Calculated properties

diiron trisulfide (Fe₂S₃) (R-3c, rhombohedral), (0001) face, 9.1 Å slab
functional: PBE
remark: doubtful
γ_surf: 1.21 J/m²

thorium orthogermanate (ThGeO₄) (I4₁/a, tetragonal), (001) face, 8.6 Å slab
functional: LDA
remark: doubtful: it includes the strain energy of another functional's geometry
γ_surf: 1.22 J/m²

AlGa3TeSeS2, sheet
functional: PBEsol
remark: doubtful
conduction band minimum below the vacuum level: 4.11 eV

AgO4I (I-42m), (100) surface, 5.2 Å film
functional: r2SCAN
calculated bandgap energy: 1.26 eV
measured: bulk AgO4I (I41/a): band gap 1.69 eV (direct)

TlAlBr4 (C2/m)
functional: rev-vdW-DF2
V/N: 29.7 Å³/atom

BiSbSTe₂ (Cm, monoclinic)
functional: r2SCAN+rVV10
electron effective mass: 0.17 m_e

B31 nickel monosilicide, Cu on the Ni site, substitution level 1/16
functional: r2SCAN
DOS within ~0.4 eV of E_F: 0.271 states/eV per atom

(11-20) AgAl surface (R-3m, rhombohedral), 10.2 Å slab
functional: PW91
DOS within ~0.2 eV of E_F: 0.403 states/eV per atom

(010) HfPtSi₂ surface (Pmc2₁, orthorhombic), 13.6 Å slab
functional: r2SCAN
remark: doubtful: it includes the strain energy of another functional's geometry
γ_surf: 2.63 J/m²

(100) ordered Ta₀.₅Nb₀.₅As₀.₅P₀.₅ surface (Imm2, orthorhombic), 10.0 Å slab
functional: LDA
DOS within ~0.2 eV of E_F: 0.561 states/eV per atom

(11-20) ordered Cd₀.₅Zn₀.₅Se surface (P3m1, trigonal), 8.4 Å slab
functional: PBE
conduction band minimum below the vacuum level: 4.13 eV

InAlO₃ (R3c, rhombohedral), Zn on the Al site, substitution level 1/8
functional: PBEsol
energy of substitution: 6.03 eV

HfTaNbC₃ (I4mm, tetragonal), Mo on the Nb site, substitution level 1/5
functional: RPBE
DOS within ~0.4 eV of E_F: 0.311 states/eV per atom

ordered Si₀.₆₂₅Ge₀.₃₇₅ (P-43m, cubic), neutral Si on the Ge site, 32-atom supercell
functional: PBE0@PBE
calculated widest gap in the density of states around E_F: 1.591 eV
calculated HOMO-LUMO gap: 1.591 eV

Al₃PAs₂ (P3m1, trigonal), Sn on the Al site (next to 3 As and 1 P), 16.7% Sn-doped
functional: PBEsol
unit-cell edge length a: 3.979 Å
length of lattice vector c: 10.12 Å
average distance from the dopant site to its 4 nearest neighbors: 2.674 Å
volume change per atom: 4.746 %

Pb₄Hf₂TiSnO₁₂ (I4mm, tetragonal)
functional: MACE-MPA-0+D3(BJ) (machine-learned potential)
V/N: 13.9 Å³/atom

Sc2Se2Te (R-3m)
functional: rVV10
unit-cell edge length a: 4.014 Å
length of lattice vector c: 28.94 Å
density ρ: 4.633 g/cm^3
mean NN distance: 2.726 Å
mean interlayer spacing ⟨d⟩: 9.646 Å

(001) elemental gallium-I surface, 11.6 Å slab
functional: rSCAN
remark: doubtful: it includes the strain energy of another functional's geometry
γ_surf: 0.71 J/m²
measured: Ga (Cmce): mean surface energy 0.77 J/m² (293 K)

cadmium dichloride (CdCl₂) (R-3m, rhombohedral), ultrathin sheet, 3 monolayers
functional: LDA
calculated E_g^dir: 3.394 eV
measured: bulk CdCl2 (R-3m): band gap 6.4 eV (single crystal, near-normal-incidence reflectance)

(010) β-tungsten diphosphide surface, 11.1 Å slab
functional: PBEsol
γ_surf: 1.71 J/m²

MnBi₂Se₂Te₂ (R3m, rhombohedral)
functional: MACE-MPA-0+D3(BJ) (machine-learned potential)
formation energy from the elements: -0.34 eV per atom

PtNiSi₂ (Pmn2₁, orthorhombic)
functional: PBE
DOS within ~0.2 eV of E_F: 0.276 states/eV per atom

disodium molybdate (Na₂MoO₄) (Fd-3m, cubic), neutral Mo-site vacancy, 28-atom supercell
functional: TPSS
total spin moment m_s of the cell: 6 μ_B
max. atomic spin moment m_s: 1.206 μ_B

NbWS4 (P-6m2), neutral S vacancy (next to 3 W), 24-atom cell, from the pure elements
functional: PBE
remark: doubtful: it includes the strain energy of another functional's geometry
formation energy E_f: 3.21 eV